First-principles data

ZnTaNi₂ (space group #123); HSE06; θ_D from elastic constants: 351.7 K
Ga₃Al₂P₄Sb (space group #160), -2.25% (112̄0) biaxial strain; r2SCAN; reflectance at 589 nm: 30.95 %; n(589 nm): 3.506; extinction coefficient k at 589 nm: 0.073; n(193 nm): 1.537; extinction coefficient k at 193 nm: 2.832
VW (space group #65); PBEsol; N(E) within ~0.2 eV of E_F: 0.898 states/eV per atom; average electron speed at the Fermi level: 5.015 10⁵ m/s; Voigt–Reuss–Hill shear modulus: 90.21 GPa; Young's modulus (Voigt–Reuss–Hill average): 242.8 GPa; VRH Poisson's ratio: 0.345; longitudinal sound speed in the polycrystalline material: 5.306 km s⁻¹
TiAl₂ (space group #141), +1% (001) biaxial strain; PET-OMAD-S (machine-learned potential); average volume per atom: 15.8 Å³/atom; vs measured: unstrained TiAl2 (Cmmm): volume 16.09 Å³/atom (diffraction)
Nb₁₇O₄₇ (space group #10), with the lattice vectors of W₁₇O₄₇; PBEsol; average nearest-neighbour interatomic distance: 1.905 angstrom; d_avg (Nb site to first-shell neighbours): 1.957 angstrom
Ba₃GeO (space group #221); r2SCAN; formation enthalpy: -1.50 eV per atom
HfZr₂GeO₈ (space group #139); PBEsol; formation enthalpy: -2.85 eV per atom
stannite-type Cu₂ZnSiS₄, -1.6% (110) biaxial strain; PBEsol; average volume per atom: 17.3 Å³/atom; vs measured: unstrained Cu2ZnSiS4 (Pmn21): volume 18.26 Å³/atom (296 K, diffraction)
LaRu₂SiP (space group #107), with the lattice vectors of SrRu₂SiP; r2SCAN; calculated band gap: 0.00 eV
C7H5Br2NO2 (space group P-1), at 2 GPa; rVV10; average volume per atom: 10.9 Å³/atom; vs measured: C7H5Br2NO2 (P-1) at ambient pressure: volume 12.35 Å³/atom (293 K, diffraction)
tI16-B₂CO; r2SCAN; hole effective mass (harmonic mean over directions): 0.665 m_0
LuInSc₂Tl₄Se₈ (space group #12), under 2 GPa pressure; PBEsol; average volume per atom: 24.9 Å³/atom
Mn3Fe3Co2Pt2 (space group P4mm); PBEsol; average volume per atom: 12.1 Å³/atom
ZrSn3S5Te3 (space group P3m1), at 1 GPa; r2SCAN+D3(BJ); calculated band gap: 0.00 eV
BaS (space group #194); TPSS; calculated band gap: 2.11 eV; vs measured: BaS (rock salt, Fm-3m): band gap 3.8 eV
Ta₅Mo₃ (space group #123); HSE06; N(E) within ~0.2 eV of E_F: 0.796 states/eV per atom